Calculated properties

When Mn$_{3}$RhN (Amm2, no. 38) is calculated with r2SCAN, the atomic volume is 12.2 Å³ per atom. In experiments on Mn3RhN (Pm-3m), the volume is 12.21 Å³/atom (diffraction).